DFT results

Compound & Symmetry & Case & Functional & Remark & Result & observed \\
\hline
NaBaAgPbSe4 & I-4 & - & SevenNet-0 (machine-learned potential) & - & ΔE_f -0.85 eV per atom & - \\
RbBaP & F-43m & - & r2SCAN meta-GGA & - & average volume per atom 39.3 Å³ per atom & - \\
SrCuP & P63/mmc & on the lattice of BaCuP & rSCAN & - & average DOS within approximately ±0.2 eV of the Fermi level 0.123 states/eV per atom & - \\
Na2TeCl2Br4 & I4/m & - & r2SCAN meta-GGA & doubtful: it relaxed to a cell whose proportions differ from the given one's by over 8% & calculated lowest direct band-gap energy E_dir 2.760 eV & - \\
CaBiF5 & C2/c & - & PET-MAD-S 1.6+D3(BJ) (machine-learned potential) & - & average volume per atom 13.2 Å³ per atom & - \\
CaGa2S3Se & P1 & - & r2SCAN meta-GGA & - & softest optical mode frequency at q = 0 (negative if unstable) 86.12 1/cm; mean high-frequency relative permittivity 5.074; polarization-averaged long-wavelength refractive index 2.253 & - \\
Ru4TiO8 & C2/m & - & DFT (PBEsol) & - & ΔE_f -1.19 eV per atom & - \\
Pt4S3Se3Te2 & P3m1 & - & r2SCAN meta-GGA & doubtful: it includes the strain energy of another functional's geometry & ΔE_f -0.40 eV per atom & - \\
Hf2Mn3Ir & R-3m & - & optPBE-vdW & not the ground state; doubtful & ΔE_f -0.47 eV per atom & - \\
HfZr2Co3Ni3Ga3 & Imm2 & - & TM & - & calculated band gap E_g 0.00 eV & - \\
Ga3AlAsSb3 & Pmm2 & - & HSE06 hybrid DFT & - & calculated band gap E_g 0.84 eV & - \\
IrPt2Al2 & P-3m1 & external pressure of 20 GPa & WC & - & average volume per atom 13.9 Å³ per atom & - \\
SiSSe & C2/m & external pressure of 4 GPa & rVV10 & without LO-TO splitting & highest Γ-point phonon frequency 555 1/cm & - \\
Mg4SiGeO8 & F-43m & - & MACE-MPA-0 (machine-learned potential) & - & softest optical mode frequency at q = 0 (negative if unstable) 190.8 1/cm & - \\
CsYSeTe & R3m & - & DFT (PBEsol) & - & K_0 34 GPa & - \\
CaTiPt2Ga & I-4m2 & - & PET-MAD-S 1.6 (machine-learned potential) & - & softest optical mode frequency at q = 0 (negative if unstable) 102.3 1/cm & - \\
Cs2AgAlCl6 & Fm-3m & - & r2SCAN+D3(BJ) & - & average volume per atom 26.2 Å³ per atom & - \\
Ba2ZrSnO6 & Fm-3m & - & PET-MAD-S 1.6 (machine-learned potential) & - & average volume per atom 14.5 Å³ per atom & - \\
Cu10SnGe & C2/m & external pressure of 6 GPa & r2SCAN meta-GGA & - & lattice parameter a 7.529 Å; b-axis lattice constant 7.526 Å; c-axis lattice parameter 5.470 Å; ρ 9.424 g/cm3; mean nearest-neighbour distance 2.499 Å; shortest Sn–X distance (X in the first shell) 2.590 Å & - \\
BaCaZnTe3 & Cmcm & +2.25% shear deformation between [001] and [100] & PET-OMat-S (machine-learned potential) & - & strain-induced change in total energy 0.931 meV/atom; shear stress τ 0.385 GPa & - \\
MgLaAu2Zn2 & P-3m1 & - & rev-vdW-DF2 & - & calculated band gap E_g 0.00 eV & - \\
SrMgS2O8 & P-3m1 & - & HSE06+BSE & - & binding energy E_bind of the lowest momentum-direct exciton 1.194 eV; refractive index at 589 nm including excitonic effects 1.648 & - \\
gallium monosulfide & R-3m & - & MACE-MPA-0+D3(BJ) (machine-learned potential) & - & average volume per atom 22.1 Å³ per atom & GaS (P63/mmc): volume = 21.57 Å³/atom (diffraction) \\
Zr2CoIr3In2 & C222 & - & HSEsol & - & average DOS within approximately ±0.2 eV of the Fermi level 0.199 states/eV per atom & - \\
Sc2SSeTe & P21/m & - & vdW-DF2 & - & average volume per atom 28.1 Å³ per atom & - \\
Ni3PdAg & C2/c & - & BLYP & - & total magnetic moment per atom 0.37 μ_B/atom & - \\
rock-salt titanium(IV) carbide & - & - & PBEsol+DMFT & - & largest local d moment surviving at long times in the paramagnet 0.000 Bohr magnetons; maximum short-time (τ = 0) d-shell moment 1.484 Bohr magnetons; quasiparticle mass enhancement factor m*/m_b 1.037 & - \\
KBr2 & C2/m & - & PET-OMAD-S (machine-learned potential) & - & average volume per atom 39.2 Å³ per atom & - \\
LaRu2Al2B & P4/mmm & - & HSE06 hybrid DFT & - & average volume per atom 16.6 Å³ per atom & volume = 16.73 Å³/atom (295 K, diffraction) \\
SrCu2Al3 & P6/mmm & - & DFT (PBEsol) & - & C33 181.3 GPa; C44 67.24 GPa; Poisson's ratio (Voigt–Reuss–Hill average) 0.212; longitudinal acoustic velocity (polycrystalline average) 5.905 km s⁻¹; isotropic aggregate V_S 3.568 km s⁻¹; Debye temperature (elastic) 451.3 K & - \\
tetragonal rutile tin(IV) oxide & - & -1% equibiaxial strain in (100) & SevenNet-l3i5 (machine-learned potential) & - & average volume per atom 12.5 Å³ per atom & unstrained SnO2 (P42/mnm): volume = 11.91 Å³/atom (diffraction) \\
zinc germanium diarsenide & Pna21 & - & r2SCAN+rVV10 & - & ΔE_f -0.20 eV per atom & ZnGeAs2 (I-42d): formation enthalpy = -73.2 kJ/mol \\